Computed values

RPBE predicts that orthorhombic As2 Ga2 In3 P3 in Imm2 has a calculated minimum direct band gap of 0.387 eV.
PET-OMat-S+D3(BJ) (machine-learned potential) predicts that a freestanding sheet of trigonal Ge1 S1 Se1 in P3m1 (3L) has a cleavage energy Ecl of 0.34 J m⁻².
LDA predicts that InGa2P3 in Cm has a volume per atom of 21.6 A^3/atom.
vdW-DF-C09 gives neutral magnesium on the selenium site (Mg_Se) in kieserite-type MgH2SeO5 (36-atom supercell, elemental reference states) (remark: doubtful: it includes the strain energy of another functional's geometry) an E_f of 2.43 eV.
PBE predicts that a neutral Hf-on-Sn antisite in HfSnO4 in I41md (24-atom cell, from the pure elements) (remark: doubtful: it includes the strain energy of another functional's geometry) has an E_f of -5.50 eV.
PBEsol gives the cubic Re1 Te2 (110) surface in Pa-3 (9.2 Å slab) a mean distance to the closest neighbouring atom of 2.618 Å, a distance between the top and bottom atomic planes of the slab of 8.495 Å and a smallest interatomic separation of 2.542 Å.
As measured, InAs (phase not stated) has an electron affinity of 4.9 eV (vacuum-cleaved surface). PBEsol+D3 gives the wurtzite InAs (10-10) surface in P63mc (7.4 Å slab) an electron affinity (EA) of 3.94 eV.
HSE06@PBE predicts that the (110) surface of tetragonal SiS2 in I-42d (8.0 Å film) has a calculated minimum direct band gap of 3.487 eV.
PBE+D3(BJ) predicts that I substituting for Se (next to 3 Mo) in TaMoSe4 in P-6m2 (1 in 16) has a substitution energy E_sub of 0.68 eV.
LDA gives trigonal ordered WTe0.5Se1.5 in P3m1 (remark: doubtful: it includes the strain energy of another functional's geometry) an enthalpy of mixing ΔH_mix from the P63/mmc end members WTe2 and WSe2 of 22.18 meV/atom.
PBE+D3(BJ) predicts that P substituting for S in SbSBr in Pnma (1 in 8) has a cell length a of 8.240 Å, a cell parameter along the b axis of 3.914 Å, a lattice parameter c of 9.660 Å, an average of the 3 shortest interatomic distances from the doping site of 2.623 Å and an atomic volume change ΔΩ/Ω0 of -0.350 %.
SevenNet-0 (machine-learned potential) gives orthorhombic Co1 Mg3 O8 Si2 in Pmc21 a volume per atom of 10.8 A^3/atom.
r²SCAN predicts that a freestanding sheet of alpha-MoTe2 (3L) has an electron effective mass of 0.52 m₀.
mBJ gives carbon replacing nitrogen (C_N) (site 1 of 5) in rhombohedral B4 Ga1 N5 in R3m (with 6.67% carbon) (remark: doubtful) a net spin magnetic moment per cell of 1 Bohr magnetons and a maximum local spin moment of 0.355 Bohr magnetons.
r²SCAN predicts that monoclinic Al6 In1 N8 Sc1 in Cm has a calculated band gap of 3.02 eV.
rev-vdW-DF2 gives monoclinic Co1 Fe1 P2 S6 in C2 a ΔEf of -0.33 eV per atom.
PBEsol predicts that a film with its surfaces parallel to the (110) planes of Ca1 Cd2 La1 (around 11 angstroms thick, outermost calcium swapped out for scandium) has a work function φ of 3.44 eV.
As measured, Cs2 F6 Ti1 (P-3m1) has a volume of 18.59 Å³/atom (295 K, diffraction). LDA predicts that trigonal Cs2 F6 Ti1 in P-3m1 has a volume per atom of 16.7 A^3/atom.
PW91 gives the trigonal As1 Ga2 N1 (11-20) surface in P3m1 (3.6 Å slab) a calculated minimum direct band gap of 2.064 eV.
PBE+D3(BJ) predicts that CaFCl in P3m1 has a direction-averaged hole mass mh (harmonic mean) of 2.325 m₀.
PBEsol gives monoclinic ordered Ta0.375Nb0.625N in Pm a mean density of states in a window of roughly ±0.4 eV centred on EF of 0.198 states/eV per atom.
revPBE gives the (11-20) surface of Tl3AsSe3 in R3m (4.9 Å film) (remark: doubtful: it includes the strain energy of another functional's geometry) an E_surf of 0.02 J m⁻².
PBE predicts that the tetragonal Co1 Ni1 Si4 (100) surface in P4/nmm (3.8 Å slab) has a work function φ of 4.52 eV.
SevenNet-0 (machine-learned potential) gives the orthorhombic N3 Sc2 Y1 (010) surface in Immm (9.3 Å slab) an E_surf of 1.11 J m⁻².